DFT results

ordered Ge0.75Sn0.25 (space group Cm)
functional: GFN1-xTB (tight binding)
volume per atom: 26 Å³/atom

ordered Ge0.5Si0.5O2 (space group F-43m)
functional: HSE06 hybrid DFT
calculated smallest direct gap: 6.238 eV

CaHBr (space group P4/nmm), +1% biaxial strain in the (001) plane
functional: PBE+D3(BJ)
lowest Γ-point phonon frequency excluding acoustic modes (imaginary reported as negative): 87.51 cm-1

silver cobalt tin oxide (Ag2CoSnO4) (space group C2/m), alternating spin-up and spin-down (010) planes
functional: DFT (PBE)
calculated energy gap: 0.0 eV

beta-Y2Si2O7 (space group C2/m), sheared by +3.38% between the [010] and [100] axes
functional: r2SCAN meta-GGA
remark: doubtful: the differences between the cells may be largely numerical noise or rounding
electron effective mass m*: 0.52 m0

tetragonal GeO2, -1% equibiaxial strain in (001)
functional: PET-OMat-S (machine-learned potential)
volume per atom: 10 Å³/atom
experimental value: unstrained GeO2 (P42/mnm): volume = 9.20 Å³/atom (diffraction)

fluorite ZrO2, P = 6 GPa
functional: r2SCAN meta-GGA
volume per atom: 11 Å³/atom
experimental value: ZrO2 (Fm-3m) at ambient pressure: volume = 11.34 Å³/atom (diffraction)

P, sheet
functional: r2SCAN meta-GGA
CBM depth below vacuum: 4.2 eV

Ba2NiSi2O7 (space group P21212)
functional: PBE+U
magnetization M: 0.2 μB/atom

hafnium tin oxide (HfSnO4) (space group P2/c)
functional: SevenNet-l3i5 (machine-learned potential)
volume per atom: 12 Å³/atom

Cu2PI (space group P-6m2), P = 6 GPa
functional: PBE+D3(BJ)
calculated energy gap: 0.0 eV

ordered InP0.25Sb0.75 (space group P-4m2)
functional: PET-MAD-S 1.6 (machine-learned potential)
formation energy from the elements: -0.2 eV/atom

CdAgCu (space group Imma), +2% biaxial strain in the (010) plane, other dimensions held
functional: DFT (PBEsol)
calculated energy gap: 0.0 eV

zirconium aluminum carbide (Zr2Al3C4) (space group P63/mmc)
functional: RPBE
density of states within about 0.4 eV of the Fermi energy: 0.112 states/eV per atom

CuAu-ordered Ga2PAs (space group P-4m2)
functional: r2SCAN+D3(BJ)
volume per atom: 21 Å³/atom

ruthenium cobalt nickel silicide (Ru2CoNiSi8) (space group C2/m)
functional: MACE-MPA-0 (machine-learned potential)
Voigt–Reuss–Hill shear modulus: 47.92 GPa
Hill Young's modulus EH: 131.8 GPa
νH: 0.375
longitudinal sound velocity vl (polycrystalline): 6.684 km/s
aggregate shear-wave velocity VS: 2.991 km/s
θD^el: 416.2 K

CoNiSi (space group F-43m)
functional: DFT-LDA
volume per atom: 12 Å³/atom

CoNiSnS4 (space group Cm)
functional: DFT (PBEsol)
density of states within about 0.2 eV of the Fermi energy: 0.400 states/eV per atom

tungsten nitride (W2N) (space group P-31m), at the lattice parameters of Ta2N
functional: DFT (PBE)
remark: doubtful
density of states within about 0.2 eV of the Fermi energy: 0.564 states/eV per atom

ordered CeTe0.5S0.5 (space group P4/mmm)
functional: PET-OMat-S (machine-learned potential)
C44: 12.10 GPa
νH: 0.248
longitudinal sound velocity vl (polycrystalline): 3.594 km/s
aggregate shear-wave velocity VS: 2.079 km/s
θD^el: 225.2 K

ZrSiO4 (space group P2)
functional: DFT (PBE)
ρ: 2.701 g/cm^3
⟨dNN⟩: 1.723 Å
cell parameter a: 6.128 Å
lattice parameter b: 5.641 Å
unit-cell parameter c: 9.780 Å
cell angle beta (conventional cell): 90.55 deg
experimental value: ZrSiO4 (zircon, I41/amd): density = 4.56 g/cm³

ordered CdTe0.5S0.5 (space group P-4m2)
functional: DFT (PBE)
electron effective mass m*: 0.06 m0

rubidium potassium europium bromide (RbK3EuBr6) (space group R-3c)
functional: PBE+U
volume per atom: 39 Å³/atom

YNi5 (space group P6/mmm), +2% biaxial strain in the (0001) plane
functional: DFT (PBEsol)
density of states within about 0.2 eV of the Fermi energy: 1.095 states/eV per atom
spin polarisation in the vicinity of the Fermi level: -20.79 %
maximum local spin moment: 0.319 Bohr magnetons
energy relative to the unstrained structure: 9.525 meV atom⁻¹
average in-plane normal stress (+ tensile, − compressive): 5.698 GPa